Computed values

r²SCAN run on Cr-Pt compound CrPt3 (space group P63/mmc, hexagonal) finished: net spin moment = 0.8 μB/atom [experiment: CrPt3 (Pm-3m): net moment 0.63 μB/atom (from the magnetisation, on an annealed alloy)]